DFT results

According to r2SCAN, CsCl-type LaSb [Pm-3m] has a heat of formation of -1.21 eV/atom. In experiments on LaSb (Fm-3m), the formation enthalpy is -261.1 kJ/mol (300 K, direct-reaction isoperibol calorimetry). At the SevenNet-0 (machine-learned potential) level, V4Ru4Zn3Cu [I4mm] shows a heat of formation of -0.22 eV/atom. According to SevenNet-0 (machine-learned potential), LaRu2GeSi [I4mm] has a heat of formation of -0.81 eV/atom. At the LDA level, Pd6CoAl2 [Fmmm] (remark: doubtful: it includes the strain energy of another functional's geometry) shows a heat of formation of -0.49 eV/atom. At the PBEsol level, RuPt3Al4 [P4/mmm] shows a heat of formation of -0.91 eV/atom. At the PET-OMat-S (machine-learned potential) level, TaFe3 [Fm-3m] shows a heat of formation of -0.10 eV/atom. According to PET-MAD-S 1.6 (machine-learned potential), Ag2P2S7 [C2/m] has a heat of formation of 0.01 eV/atom. According to r2SCAN, Sc3NbCo4 [P4/mmm] has a heat of formation of -0.30 eV/atom.